{"formula": "Sr₂Rh₂Br", "sg": "P6₃/mmc", "xc": "r2SCAN+rVV10", "Fermi-level density of states [per eV per atom]": 0.49}
{"formula": "C₁₁H₉FN₂O₂", "sg": "P1̄", "xc": "r2SCAN+rVV10", "Pugh's ductility index (B/G)": 2.17, "speed of sound (longitudinal) [km/s]": 4.03, "transverse acoustic velocity [km/s]": 2.15, "average sound speed v_avg [km/s]": 2.40, "ΘD [K]": 341, "minimum lattice contribution to the thermal conductivity [W/(m K)]": 1.0}
{"formula": "Ba₂Zn₅Ge₃", "sg": "Ibam", "xc": "DFT-r2SCAN", "average Bader charge of Ba [e]": 1.23, "average Bader charge of Zn [e]": -0.02, "average Bader charge of Ge [e]": -0.79}
{"formula": "C₁₄H₁₄B₂N₂O₁₂Pt", "sg": "P1̄", "xc": "r2SCAN+rVV10", "density of states effective mass for electrons [m₀]": 6.5, "CB effective density of states at 300 K [per cm³]": 4.1e+20, "energy separation between the two lowest conduction bands [eV]": 0.01, "hole effective mass [m₀]": 1.8, "mh* (DOS) [m₀]": 5.0, "Nv at 300 K [per cm³]": 2.8e+20}
{"formula": "MgBeSn₂As₄", "sg": "I4̄", "xc": "r2SCAN+rVV10 shifted to the HSE06 gap", "RI (long-wavelength limit)": 3.25, "electronic contribution to the dielectric constant": 10.6, "real refractive index (589 nm)": 3.91, "long-wavelength refractive-index anisotropy": 0.051, "birefringence at 589 nm": 0.093, "absorption threshold for vertical transitions at α = 1 μm⁻¹ [eV]": 1.35}
{"formula": "CuGa₅Te₈", "sg": "P4̄2m", "xc": "r2SCAN+rVV10", "barycentre of the filled part of the Te 5s band referenced to the valence band edge Ev [eV]": -11.39, "Te 5p PDOS per atom integrated over occupied states": 4.3, "barycentre of the filled part of the Te 5p band referenced to the valence band edge Ev [eV]": -2.96}
{"formula": "SrZn₄Sn₃", "sg": "P4/mmm", "xc": "DFT-r2SCAN", "ε2 at 0.5 eV excluding the intraband (Drude) term": 48, "ε2 at 0.75 eV excluding the intraband (Drude) term": 41, "ε2 at 1 eV excluding the intraband (Drude) term": 35, "ε2 at 1.25 eV excluding the intraband (Drude) term": 41, "ε2 at 1.5 eV excluding the intraband (Drude) term": 26, "ε2 at 2 eV excluding the intraband (Drude) term": 17}
{"formula": "Y₈As₄PSe₃", "sg": "R3̄m", "xc": "DFT-r2SCAN", "volume-normalized absorption cross section of a small nanosphere in water (400–700 nm) [μm²/μm³]": 8.5, "volume-normalized absorption cross section of a small nanosphere in water (700–1350 nm) [μm²/μm³]": 21}
{"formula": "Hf2NbZn3", "sg": "P4/mmm", "xc": "DFT-r2SCAN", "computed energy band gap [eV]": 0.00}
{"formula": "TlAuI2Cl2", "sg": "C2/c", "xc": "r2SCAN+rVV10", "Vzz at the Tl nucleus [×10²¹ V/m²]": -5.21, "asymmetry parameter of the electric field gradient at Tl": 0.76, "Vzz at the I nucleus [×10²¹ V/m²]": 81.0, "asymmetry parameter of the electric field gradient at I": 0.17, "size of the I NMR quadrupolar coupling CQ [MHz]": 1348, "highest nuclear quadrupole resonance frequency of iodine [MHz]": 402}
{"formula": "LiTl3F4", "sg": "Pmn21", "xc": "DFT-r2SCAN", "computed minimum direct band gap with spin-orbit coupling [eV]": 3.17}
{"formula": "Y₂Ir₅GeB₂", "sg": "P4/mbm", "xc": "DFT-r2SCAN", "distance between the nearest iridium and boron atoms [Å]": 2.27, "distance between the nearest yttrium and boron atoms [Å]": 2.69, "distance between the nearest iridium and germanium atoms [Å]": 2.70}
{"formula": "wurtzite ZnTe", "sg": "P63mc", "xc": "GW (G0W0 from r2SCAN)", "computed energy band gap [eV]": 2.63, "experiment": "ZnTe (P63mc): band gap 2.3 eV (nanostructure, micro-photoluminescence of single nanowires at room temperature)"}
{"formula": "Rb₂SrP₂O₆", "sg": "C2/m", "xc": "DFT-r2SCAN", "density of states effective mass for electrons [m₀]": 0.62, "CB effective density of states at 300 K [per cm³]": 1.2e+19, "energy separation between the two lowest conduction bands [eV]": 1.03, "hole effective mass [m₀]": 1.6, "mh* (DOS) [m₀]": 1.7, "Nv at 300 K [per cm³]": 5.8e+19}
{"formula": "Zr₃FeAl₃Sn₂", "sg": "P6̄2m", "xc": "DFT-r2SCAN", "modulus of rigidity [GPa]": 61.9, "E-modulus [GPa]": 156, "Poisson's ratio (μ)": 0.26, "ρ [g/cm³]": 6.28, "inverse volume compressibility [GPa]": 108, "universal anisotropy": 0.45}
{"formula": "Sc₂CuAu₂ZnAl₂", "sg": "P4̄m2", "xc": "DFT-r2SCAN", "Zn 3d PDOS per atom integrated over occupied states": 9.9, "occupied Zn 3d band center relative to the Fermi level [eV]": -7.95, "Al 3p PDOS per atom integrated over occupied states": 2.9, "occupied Al 3p band center relative to the Fermi level [eV]": -3.48}